Task: estimate the DD-RSH-CAM result for rhombohedral Bi2Se3.
Answer: calculated band gap by DD-RSH-CAM 0.80 eV
As measured, it has a band gap of 0.35 eV (rhombohedral alpha).

Task: estimate the r²SCAN result for Ba24Te15SO72 (space group P3m1, #156).
Answer: energy of formation -2.17 eV per atom

Task: estimate the r²SCAN result for Nb10Ge6C (space group P-31m, #162).
Answer: net moment 0.00 μB per atom

Task: estimate the r²SCAN+rVV10 result for a neutral missing Se atom in Mg2CdSe3 (space group Cmc2_1, #36) (Se-rich growth conditions).
Answer: defect formation energy 3.48 eV

Task: estimate the r²SCAN+rVV10 result for Li13Sn5 (space group P-3m1, #164).
Answer: density 3.54 g/cm³, energy above competing phases -2 meV/atom, cohesive energy 2.58 eV/atom and states at Fermi level 0.17 per eV per atom
Measurements on Li13Sn5 (P-3m1) find a density of 3.46 g/cm³.

Q: What does r²SCAN give for CuMg2GaS4 (space group Pmn21)?
A: The density is 3.12 g/cm³, the energy above competing phases is 35 meV/atom and the cohesive energy is 3.91 eV/atom.

Task: estimate the r²SCAN result for YZr4N6 (space group Cmcm, #63).
Answer: surface energy of the lowest termination of the easiest face at the N-rich limit 1.33 J/m² and work function of the lowest termination of the easiest face at the N-rich limit 3.67 eV

Q: What does r²SCAN+rVV10 give for Sc3S4 (space group I4/mmm)?
A: The net moment is 0.00 μB per atom.

Task: estimate the r²SCAN result for Cs3SrEu4Mo8O32 (space group F222, #22).
Answer: volume 15.8 Å³ per atom

Q: What does r²SCAN give for Ta5Nb2 (space group I4/mmm, #139)?
A: The volume is 18.0 Å³ per atom.

Q: What does r²SCAN give for Pr2Cu5Al5 (space group Pmmm, #47)?
A: The spin polarisation of the current, negative for the minority spin is 0.00 %, the lowest plasma frequency of any direction is 3.46 eV, the highest plasma frequency of any direction is 4.22 eV, the resistivity times mean free path is 16.8 10⁻¹⁶ Ω m², the resistivity times mean free path, along the best axis is 14.1 10⁻¹⁶ Ω m² and the resistivity times mean free path, along the worst axis is 20.0 10⁻¹⁶ Ω m².

Q: What does r²SCAN+rVV10 give for Ca2LaSnN (space group P4/mmm, #123)?
A: The calculated band gap is 0.00 eV.

Q: What does r²SCAN give for Zr3FeN (space group Cmcm, #63)?
A: The volume is 16.4 Å³ per atom.

Q: What does HSE06 give for Ag2TiO3 (space group C2/m, #12)?
A: The volume is 13.3 Å³ per atom.
Experiment gives Ag2TiO3 (C2/c) a volume of 13.18 Å³/atom (diffraction).

Q: What does r²SCANh give for Tl6PbI8 (space group Fm-3m, #225)?
A: The calculated band gap is 3.02 eV.

Task: estimate the r²SCAN+D4 result for Ge2Te3 (space group C2/m, #12).
Answer: energy of formation -0.01 eV per atom

Q: What does r²SCAN give for Sr3PbCl8 (space group I4/mmm, #139)?
A: The shear modulus is 14 GPa and the Young's modulus is 38 GPa.

Task: estimate the r²SCAN result for Fe3PdN (space group Pm-3m, #221).
Answer: energy of the cheapest swap of two unlike atoms 1.03 eV

Q: What does rev-vdW-DF2 give for α-GeSe?
A: The density is 5.36 g/cm³ and the energy above competing phases is 7 meV/atom.
When it is measured, the density is 5.6 g/cm³.

Task: estimate the r²SCAN result for Nb2Mo2AlC3 (space group P63mc).
Answer: volume 12.6 Å³ per atom

Task: estimate the r²SCAN result for the (110) surface of Ti3Ga2N (space group P4132).
Answer: surface energy 1.93 J/m²

Task: estimate the r²SCAN+rVV10 result for K3Ag4Te4 (space group Pbam, #55).
Answer: net moment 0.00 μB per atom

Q: What does r²SCAN give for Li2BaPt3 (space group P6/mmm, #191)?
A: The net moment is 0.00 μB per atom.

Q: What does r²SCAN give for KGeON (space group Pca2_1, #29)?
A: The energy of formation is -1.16 eV per atom.